Calculated properties

| crystal | symmetry | functional | volume [Å³ per atom] | experimental value |
|---|---|---|---|---|
| BaSrTi2O6 | Pmm2 | r2SCAN+rVV10 | 12.3 | - |
| calcium tungstate | P2/c, #13 | r2SCAN+rVV10 | 12.5 | CaWO4 (I41/a): volume 13.03 Å³/atom (diffraction) |
| PbY2O2 | I4/mmm | r2SCAN | 20.6 | - |
| cobalt tantalum telluride CoTaTe2 | P3m1, #156 | r2SCAN+rVV10 | 23.7 | CoTaTe2 (P21/c): volume 22.21 Å³/atom (298 K, diffraction) |
| Rb2AgAuH6 | I4/mmm | r2SCAN | 16.2 | - |
| Bi3SbBrCl3 | C2/m, #12 | r2SCAN+rVV10 | 31.5 | - |
| SbTeI | Pnma | r2SCAN+rVV10 | 35.6 | SbTeI (C2/m): volume 34.63 Å³/atom (diffraction) |
| ordered Ba2CdSb0.5As1.5 | Cm, #8 | r2SCAN+rVV10 | 33.5 | - |
| thallium zirconium sulfide Tl2ZrS3 | P2_1/m, #11 | r2SCAN | 26.1 | volume 25.30 Å³/atom (293 K, diffraction) |
| lithium lutetium iodide Li3LuI6 | C2/m, #12 | r2SCAN+rVV10 | 32.2 | - |
| Ti6AuIn intermetallic | Pm-3, #200 | PBEsol | 16.6 | - |
| lithium tantalum molybdenum oxide LiTaMoO6 | P31c, #159 | LDA | 10.4 | - |
| thallium lanthanum telluride TlLaTe2 | R-3m, #166 | r2SCAN+rVV10 | 37.3 | - |
| Na2PdF4 | P21/c | r2SCAN+rVV10 | 13.3 | - |
| tetragonal thallium indium ditelluride | - | r2SCAN | 34.1 | volume 32.38 Å³/atom (diffraction) |
| yttrium protactinium hydride YPaH6 | Pm-3, #200 | r2SCAN | 9.0 | - |